Ni2GeSi (space group Pmc2_1, No. 26) / DFT-r2SCAN / plasma energy: 5.3 eV / root mean square Fermi speed: 0.72 ×10⁶ m/s / states of both spins at Fermi level: 0.26 per eV per atom / electron phonon coupling lambda: 0.22 / transport electron phonon coupling: 0.26 / phonon energy below which half of the transport coupling lies: 20 meV
SrPt3P (space group P4/nmm) / DFT-r2SCAN / plasma energy: 3.7 eV / root mean square Fermi speed: 0.47 ×10⁶ m/s / states of both spins at Fermi level: 0.43 per eV per atom / electron phonon coupling lambda: 4.08 / transport electron phonon coupling: 2.95 / phonon energy below which half of the transport coupling lies: 2.9 meV
C49 zirconium disilicide / DFT-r2SCAN / plasma energy: 3.7 eV / root mean square Fermi speed: 0.66 ×10⁶ m/s / states of both spins at Fermi level: 0.21 per eV per atom / electron phonon coupling lambda: 0.23 / transport electron phonon coupling: 0.22 / phonon energy below which half of the transport coupling lies: 31 meV
CrB-type calcium monosilicide (space group Cmcm, No. 63) / DFT-r2SCAN / plasma energy: 2.7 eV / root mean square Fermi speed: 0.44 ×10⁶ m/s / states of both spins at Fermi level: 0.35 per eV per atom / electron phonon coupling lambda: 0.24 / transport electron phonon coupling: 0.25 / phonon energy below which half of the transport coupling lies: 25 meV
Ca2Pt2Cd (space group Immm) / DFT-r2SCAN / plasma energy: 5.1 eV / root mean square Fermi speed: 0.74 ×10⁶ m/s / coupling weighted logarithmic mean phonon energy: 11 meV / coupling weighted root mean square phonon energy: 14 meV / lambda times mean square phonon energy: 46 meV² / phonon energy below which half of lambda lies: 10 meV
Ru (space group P63/mmc) / DFT-r2SCAN / plasma energy: 8.5 eV / root mean square Fermi speed: 0.60 ×10⁶ m/s / coupling weighted logarithmic mean phonon energy: 18 meV / coupling weighted root mean square phonon energy: 20 meV / lambda times mean square phonon energy: 350 meV² / phonon energy below which half of lambda lies: 18 meV
Hf2Ga (space group I4/mcm) / PBEsol + SOC / plasma energy: 4.1 eV / root mean square Fermi speed: 0.38 ×10⁶ m/s / states of both spins at Fermi level: 0.85 per eV per atom / electron phonon coupling lambda: 0.50 / transport electron phonon coupling: 0.53 / phonon energy below which half of the transport coupling lies: 12 meV
Zn15Ga (space group P-6m2, No. 187) / DFT-r2SCAN / plasma energy: 8.0 eV / root mean square Fermi speed: 1.34 ×10⁶ m/s / states of both spins at Fermi level: 0.20 per eV per atom / electron phonon coupling lambda: 0.65 / transport electron phonon coupling: 0.70 / phonon energy below which half of the transport coupling lies: 6.7 meV
TiNb3Ir4 (space group P4/mmm, No. 123) / PBEsol + SOC / plasma energy: 5.7 eV / root mean square Fermi speed: 0.50 ×10⁶ m/s / coupling weighted logarithmic mean phonon energy: 9.7 meV / coupling weighted root mean square phonon energy: 14 meV / lambda times mean square phonon energy: 200 meV² / phonon energy below which half of lambda lies: 11 meV
La3Pd4Si4 (space group Immm, No. 71) / DFT-r2SCAN / plasma energy (a): 4.0 eV / plasma energy (b): 3.7 eV / plasma energy (c): 2.8 eV
SrPd2SnSi (space group P4/nmm, No. 129) / PBEsol + SOC / plasma energy: 4.7 eV / root mean square Fermi speed: 0.60 ×10⁶ m/s / states of both spins at Fermi level: 0.47 per eV per atom / electron phonon coupling lambda: 0.59 / transport electron phonon coupling: 0.64 / phonon energy below which half of the transport coupling lies: 8.6 meV
Y2Pd4P3 (space group I-4m2) / DFT-r2SCAN / plasma energy: 2.9 eV / root mean square Fermi speed: 0.49 ×10⁶ m/s / coupling weighted logarithmic mean phonon energy: 9.8 meV / coupling weighted root mean square phonon energy: 16 meV / lambda times mean square phonon energy: 140 meV² / phonon energy below which half of lambda lies: 9.4 meV
ScMgRh4Al2 (space group P4/mmm, No. 123) / DFT-r2SCAN / plasma energy: 4.3 eV / root mean square Fermi speed: 0.69 ×10⁶ m/s / states of both spins at Fermi level: 0.21 per eV per atom / electron phonon coupling lambda: 0.08 / transport electron phonon coupling: 0.08 / phonon energy below which half of the transport coupling lies: 20 meV
BaPtGe3 (space group I4mm, No. 107) / PBEsol + SOC / plasma energy: 4.4 eV / root mean square Fermi speed: 0.72 ×10⁶ m/s / states of both spins at Fermi level: 0.30 per eV per atom / electron phonon coupling lambda: 0.35 / transport electron phonon coupling: 0.34 / phonon energy below which half of the transport coupling lies: 16 meV
Pd3Te2 (space group R32, No. 155) / PBEsol + SOC / plasma energy (a): 3.7 eV / plasma energy (c): 3.8 eV
TaGe (space group P2_13, No. 198) / DFT-r2SCAN / plasma energy: 4.4 eV / root mean square Fermi speed: 0.64 ×10⁶ m/s / coupling weighted logarithmic mean phonon energy: 15 meV / coupling weighted root mean square phonon energy: 18 meV / lambda times mean square phonon energy: 110 meV² / phonon energy below which half of lambda lies: 15 meV
Heusler Ni2TiAl / DFT-r2SCAN / plasma energy: 4.4 eV / root mean square Fermi speed: 0.33 ×10⁶ m/s / states of both spins at Fermi level: 0.81 per eV per atom / electron phonon coupling lambda: 0.62 / transport electron phonon coupling: 0.72 / phonon energy below which half of the transport coupling lies: 14 meV
HfTiN2 (space group R-3m, No. 166) / PBEsol + SOC / plasma energy: 7.2 eV / root mean square Fermi speed: 0.74 ×10⁶ m/s / coupling weighted logarithmic mean phonon energy: 30 meV / coupling weighted root mean square phonon energy: 40 meV / lambda times mean square phonon energy: 1100 meV² / phonon energy below which half of lambda lies: 27 meV
La2Ni2Zn (space group Immm) / DFT-r2SCAN / plasma energy (a): 4.0 eV / plasma energy (b): 3.4 eV / plasma energy (c): 2.6 eV
GdRhSi3 (space group I4mm) / DFT-PBEsol / plasma energy (carriers by spin, each): 2.5 eV / states at Fermi level (carriers by spin, each): 0.19 per eV per atom / electron phonon coupling lambda (carriers by spin, each): 0.39 / transport electron phonon coupling (carriers by spin, each): 0.39
TaRu3 (space group I4/mmm, No. 139) / DFT-r2SCAN / plasma energy (a): 6.4 eV / plasma energy (c): 5.3 eV
Sr2PdAuAs2 (space group P-6m2, No. 187) / DFT-r2SCAN / plasma energy: 3.6 eV / root mean square Fermi speed: 0.79 ×10⁶ m/s / states of both spins at Fermi level: 0.19 per eV per atom / electron phonon coupling lambda: 0.24 / transport electron phonon coupling: 0.22 / phonon energy below which half of the transport coupling lies: 12 meV
211 MAX phase Nb2AlC / DFT-r2SCAN / plasma energy (a): 5.6 eV / plasma energy (c): 2.5 eV
ScTe2 (space group Immm, No. 71) / PBEsol + SOC / plasma energy (a): 2.5 eV / plasma energy (b): 5.7 eV / plasma energy (c): 1.4 eV
AlB2-type MgB2 (space group P6/mmm) / DFT-r2SCAN / plasma energy: 7.1 eV / root mean square Fermi speed: 0.92 ×10⁶ m/s / coupling weighted logarithmic mean phonon energy: 61 meV / coupling weighted root mean square phonon energy: 66 meV / lambda times mean square phonon energy: 2900 meV² / phonon energy below which half of lambda lies: 66 meV [experiment: plasma energy 6.3 eV (roughly, along c, from the spectral weight below 1.7 eV, at room temperature, by ellipsometry and reflectivity, on a single crystal)]
Co2FeAl (space group P4/mmm, No. 123) / DFT-PBEsol / plasma energy (carriers by spin, majority): 4.0 eV / states at Fermi level (carriers by spin, majority): 0.23 per eV per atom / electron phonon coupling lambda (carriers by spin, majority): 0.15 / transport electron phonon coupling (carriers by spin, majority): 0.17 / plasma energy (carriers by spin, minority): 1.4 eV / states at Fermi level (carriers by spin, minority): 0.15 per eV per atom
Pt7Sb (space group Fm-3m, No. 225) / DFT-r2SCAN / plasma energy: 3.8 eV / root mean square Fermi speed: 0.26 ×10⁶ m/s / coupling weighted logarithmic mean phonon energy: 6.9 meV / coupling weighted root mean square phonon energy: 9.4 meV / lambda times mean square phonon energy: 60 meV² / phonon energy below which half of lambda lies: 6.9 meV
SrMgIr2Si (space group P4/nmm, No. 129) / PBEsol + SOC / plasma energy: 3.1 eV / root mean square Fermi speed: 0.50 ×10⁶ m/s / states of both spins at Fermi level: 0.27 per eV per atom / electron phonon coupling lambda: 0.17 / transport electron phonon coupling: 0.16 / phonon energy below which half of the transport coupling lies: 14 meV
Ti5Si3C (space group P6_3/mcm, No. 193) / DFT-r2SCAN / plasma energy (a): 2.6 eV / plasma energy (c): 4.0 eV
Y2Au (space group Pnma) / PBEsol + SOC / plasma energy (a): 2.4 eV / plasma energy (b): 2.2 eV / plasma energy (c): 2.0 eV
Ba2YIrO6 (space group Fm-3m) / DFT-PBEsol / plasma energy (carriers by spin, minority): 1.9 eV / states at Fermi level (carriers by spin, minority): 0.31 per eV per atom / electron phonon coupling lambda (carriers by spin, minority): 0.26 / transport electron phonon coupling (carriers by spin, minority): 0.28
Mg3RhAu2In3 (space group P-62m, No. 189) / PBEsol + SOC / plasma energy: 4.9 eV / root mean square Fermi speed: 0.71 ×10⁶ m/s / coupling weighted logarithmic mean phonon energy: 8.8 meV / coupling weighted root mean square phonon energy: 14 meV / lambda times mean square phonon energy: 72 meV² / phonon energy below which half of lambda lies: 8.2 meV